Computed values

| Crystal | Space group | System | experiment | Method | Computed band gap [eV] |
|---|---|---|---|---|---|
| Hf3ZrS4Se4 | P3m1 | ε_biax = +1.6% in the (0001) plane | - | HSE06@PBE | 1.5 |
| Li6CSe | R-3m | - | - | AM05 | 0.2 |
| K2TaNbS6 | Fm-3m | - | - | PBE | 0.0 |
| HgZn4S3Se2 | Cm | (0001) in-plane biaxial strain of +2%, no out-of-plane cell relaxation | - | HSE06@PBE | 1.1 |
| LuIn3 | Pm-3m | fixed LaIn3 cell | unstrained LuIn3 (Pm-3m): band gap 0 eV (a metal, no gap) | r2SCAN | 0.0 |
| Li2ZnMnO4 | P-6m2 | - | - | r2SCAN | 0.0 |
| PbSnNF | Amm2 | - | - | rev-vdW-DF2 | 0.5 |
| KYSn2O6 | Amm2 | - | - | HSE06@PBE | 3.2 |